Simulation summary

When TaLaB$_4$ in P6/mmm, #191 is calculated with DFT (r2SCAN), the bulk modulus is 205 GPa.

When CrVP$_2$O$_8$F$_2$ in P$\bar{1}$, #2 is calculated with r2SCAN+U, the bulk modulus is 67 GPa.

We ran DFT (r2SCAN) on Ti$_5$As$_2$S in Pbam, #55 and found that its bulk modulus is 146 GPa.

When Al$_9$Co$_2$Eu in P6/mmm, #191 is calculated with DFT (r2SCAN), the bulk modulus is 92 GPa.

We ran DFT (r2SCAN) on SrMgAg2Al2 in P-3m1 and found that its bulk modulus is 56 GPa.

We ran DFT (r2SCAN) on AgCuMg$_4$La$_2$ in Amm2, #38 and found that its bulk modulus is 48 GPa.

When perovskite ZnNaF$_3$ is calculated with DFT (r2SCAN), the bulk modulus is 79 GPa. In experiments on it, the bulk modulus is 64.98 GPa (powder, synchrotron X-ray diffraction in a diamond anvil cell).

When RuGd$_2$B$_6$ in Pbam, #55 is calculated with DFT (r2SCAN), the bulk modulus is 199 GPa.